First-principles data

compound  space group  case  observed  theory  remark  result
Al2 As1 Ga2 N3  P3m1  uniaxial [11-20] strain of -2%  -  DFT-PBE  -  density of states within about 0.2 eV of the Fermi level 0.177 states/eV per atom; energy relative to the unstrained cell 2.778 meV/atom; uniaxial stress, positive in tension -2.963 GPa
Mg1 O3 Zn2  P6_3mc  at 6 gigapascals  -  PW91  -  volume 11.7 Å³ per atom
CuAuRe2O8  I-4  -  -  DFT-PBEsol  -  formation energy -1.09 eV per atom
Hf2Zr2NbN5  I4/mmm  +2% biaxial strain in the (110) plane  -  PET-OMat-S (machine-learned potential)  -  volume 12.1 Å³ per atom
Ge1 N4 Si2  I-42d  -  -  DFT-PBE  without LO-TO splitting  highest zone-center phonon frequency 905 cm⁻¹
S4 Se4 Ta1 W3  P3m1  -  -  PBE+D3(BJ)  -  volume 18.9 Å³ per atom
LiNbO3-type LiTaO3  -  -  a = 5.155, c = 13.784 Å (undoped, melt Li/Ta 0.951, powder X-ray diffraction), density = 7.5 g/cm³ (single crystal)  DFT (LDA)  -  lattice constant a 5.086 Å; lattice constant c 13.69 Å; density 7.665 g/cm³; mean distance to the nearest neighbour 1.932 Å
C3 Ge5  P3m1  at 4 gigapascals  -  revTPSS  -  density of states within about 0.2 eV of the Fermi level 0.311 states/eV per atom
Co1 Ru1 Si4  R-3m  at 5 gigapascals  -  DFT-r2SCAN  -  change in volume -2.471 %
In2 O3  R-3c  at 15 gigapascals  In2 O3 (rhombohedral, R-3c) at ambient pressure: a = 5.478, c = 14.51 Å, density = 7.31 g/cm³ (calculated from the unit cell)  DFT-PBEsol  -  lattice constant a 5.427 Å; density 7.804 g/cm³; mean distance to the nearest neighbour 2.078 Å; mean distance from the In site to its 6 nearest neighbours 2.145 Å
As1 Na3 Te4  I-42m  at 3 gigapascals  -  SCAN  -  density of states within about 0.4 eV of the Fermi level 0.263 states/eV per atom
Hf1 Pt1 S2 Se2  P3m1  -  -  r²SCAN+D3(BJ)  -  hole mass (harmonic mean over directions) 1.490 m_e
D022 TiAl3  -  -  formation enthalpy = -34 kcal/mol  PET-MAD-S 1.6 (machine-learned potential)  -  formation energy -0.44 eV per atom
O5 Ta2  Pbam  -  O5 Ta2 (Pmmm): volume = 12.73 Å³/atom (diffraction)  DFT-PBE  -  volume 18.0 Å³ per atom
As2 O7 Zn2  C2/m  -  -  DFT-HSE06  -  computed band gap 3.59 eV
HfTiS6  -  sheet, +1% biaxial strain in its plane  -  DFT-HSE06  doubtful  electron affinity 4.81 eV
C1 N2 Nb3  P-3m1  -  -  DFT-PBEsol  -  volume 10.7 Å³ per atom
α-Sr2VO4  I4/mmm  -0.75% biaxial strain in the (110) plane  -  DFT-PBEsol  -  net magnetic moment 0.12 μB per atom
β-Sn3N4  P6_3/m  -  Sn3N4 (γ, spinel, Fd-3m): shear modulus = 64 GPa (nanoindentation)  PET-MAD-S 1.6 (machine-learned potential)  -  shear modulus (Hill average) 32.88 GPa; Young's modulus (Hill average) 90.15 GPa; elastic constant C11 149.8 GPa; elastic constant C12 107.9 GPa; elastic constant C13 71.81 GPa; elastic constant C33 256.7 GPa
Bi1 Hf2 K1 O6  Amm2  -  -  MACE-MPA-0 (machine-learned potential)  without LO-TO splitting  highest zone-center phonon frequency 751 cm⁻¹
Co1 Ni3 Si8  C2/m  uniaxial [010] strain of +1%  -  DFT (LDA)  -  density of states within about 0.4 eV of the Fermi level 0.203 states/eV per atom
SnGe5N8  R-3m  +1% uniaxial strain along [1-100]  -  PET-OMat-S (machine-learned potential)  -  energy relative to the unstrained cell 1.171 meV/atom; uniaxial stress, positive in tension 3.482 GPa
CaMg2PBi  P3m1  -  -  DFT-PBEsol  doubtful  static dielectric constant 18.4
NbWS2Se2  P3m1  -2.4% biaxial strain in the (0001) plane, other dimensions held  -  GFN1-xTB (tight binding)  -  density of states within about 0.2 eV of the Fermi level 0.750 states/eV per atom; energy relative to the unstrained cell 11.03 meV/atom; mean in-plane stress, positive in tension -4.398 GPa